DFT results

compound  symmetry  system  experiment  theory  remark  result
orthorhombic Hg3ZnS2Se2  Cmm2, No. 35  -  -  r²SCAN  -  ΔHf -0.4 eV/atom
orthorhombic TaPt3  Fmmm, No. 69  -  -  HSE06  -  calculated Eg 0.0 eV
rhombohedral AgIrS2  R-3m, No. 166  -  -  GGA-PBEsol  -  volume 19 Å³ per atom
tetragonal SrCaO2  I41/amd, No. 141  -  -  PET-OMat-S+D3(BJ) (machine-learned potential)  -  volume 16 Å³ per atom
greenockite (CdS)  -  +3% [0001] uniaxial strain  -  optB88-vdW  -  E_strained − E_unstrained 4.255 meV per atom; tension-positive uniaxial stress 1.916 GPa
Rb4HICl2  Cmmm  -  -  GGA-PBEsol  doubtful  hole conductivity effective mass (directional harmonic mean) 3.363 m0
AgNi4Sn  F-43m  -  -  HSE06  -  ΔHf 0.1 eV/atom
monoclinic Sr2SnSiGe  Pm, No. 6  -  -  HSE06  -  θD from elastic constants 246.8 K
rhombohedral CsNa2Sb  R-3m, No. 166  -  -  PET-MAD-S 1.6 (machine-learned potential)  -  elastic modulus C44 7.53 GPa; Voigt-Reuss-Hill Poisson ratio ν_VRH 0.167; speed of sound (longitudinal, polycrystalline) 2.801 km s⁻¹; isotropic aggregate VS 1.770 km s⁻¹; θD from elastic constants 173.6 K
Zn5SSe4  R3m  -  ZnS0.2Se0.8 (P63mc): band gap 2.84 eV (nanostructure, UV-vis absorption edge)  HSE06  -  calculated smallest direct gap 2.541 eV
orthorhombic PdP2O6  Pmna, No. 53  +3% [100] uniaxial strain, lateral dimensions fixed  -  GGA-PBEsol  without LO-TO splitting  ω_max(Γ) 1159 1/cm
Mo3Rh2Co  P-6m2  at 2 GPa  -  mBEEF  -  D(E) averaged from about 0.2 eV below to about 0.2 eV above EF 0.933 states/eV per atom; spin polarisation of the electronic states near the Fermi level -6.91 %; highest spin moment of any atom 1.112 μ_B
tetragonal OsO4  I-42m, No. 121  at p = 4 GPa  -  DD-r2SCANH  -  calculated Eg 5.6 eV
cubic KTaO3  Pm-3m, No. 221  under biaxial strain of +1.5% in the (110) plane  unstrained KTaO3 (Pm-3m): volume 12.69 Å³/atom (298 K, diffraction)  PET-MAD-S 1.6 (machine-learned potential)  -  volume 13 Å³ per atom
Zr3C2  R-3c  -  -  r²SCAN  -  D(E) averaged from about 0.2 eV below to about 0.2 eV above EF 0.540 states/eV per atom
hexagonal ScInS2  P63/mmc, No. 194  under biaxial strain of -1.5% in the (0001) plane  -  r2SCAN+rVV10  -  E_strained − E_unstrained 3.890 meV per atom; mean in-plane stress σ∥ (positive = tensile) -1.782 GPa
trigonal HfZrSnC  P-3m1, No. 164  -  -  HSE06  -  volume 18 Å³ per atom
rhombohedral HgIn4Sb4S  R3m, No. 160  -  -  HSE12  -  volume 33 Å³ per atom
W2VSi2  P4/mbm  -  -  GGA-PBEsol  -  bulk modulus 242 GPa
orthorhombic AgSbS3  Cmcm, No. 63  -  -  MACE-MPA-0 (machine-learned potential)  -  highest zone-center phonon frequency of the computed cell 433.1 1/cm
SnSe  R-3m  on the lattice of GeSe  -  BEEF-vdW  doubtful: it relaxed to a cell whose proportions differ from the given one's by over 8%; without LO-TO splitting  ω_max(Γ) 220 1/cm
orthorhombic Hf2MnVPt4  Cmmm, No. 65  -  -  LDA  -  D(E) averaged from about 0.2 eV below to about 0.2 eV above EF 0.942 states/eV per atom; spin polarisation of the electronic states near the Fermi level -9.41 %; highest spin moment of any atom 3.286 μ_B
Nb2PtAu  Cmmm  -  -  OFR2  -  volume 16 Å³ per atom
rhombohedral Al2NP  R3m, No. 160  -  -  PET-OMat-S (machine-learned potential)  doubtful: it includes the strain energy of another functional's geometry  ΔHf -0.7 eV/atom
double perovskite Ba2ScSbO6  -  under biaxial strain of +2.25% in the (001) plane  unstrained Ba2ScSbO6 (Fm-3m): band gap 4.2 eV (powder, diffuse reflectance)  r²SCAN  -  calculated smallest direct gap 3.980 eV
Fe2NiB2  P2/m  -  -  GGA-PBEsol  -  D(E) averaged from about 0.4 eV below to about 0.4 eV above EF 0.933 states/eV per atom; spin polarisation of the electronic states near the Fermi level -39.08 %; highest spin moment of any atom 1.377 μ_B
In2Al3AsP4  R3m  -  -  HSE06  -  lowest optical phonon frequency at Γ (imaginary shown as negative) 45.39 1/cm
tetragonal Sr2MgBN3  P4/mmm, No. 123  -  -  r2SCANh  -  volume 16 Å³ per atom
tetragonal In4GaNAs4  I-4, No. 82  -  -  MVS  -  hole conductivity effective mass (directional harmonic mean) 0.181 m0
orthorhombic Fe2BiSbO8  Immm, No. 71  +0.8% [100] uniaxial strain  -  GGA-PBEsol  -  total magnetic moment per atom 0.0 μ_B/atom
rhombohedral CaAgAl4Ge2  R-3m, No. 166  -  -  optB88-vdW  doubtful: it includes the strain energy of another functional's geometry  ΔHf -0.3 eV/atom
SrCu2GeS2Se2  C2  -  -  HSE06  -  volume 23 Å³ per atom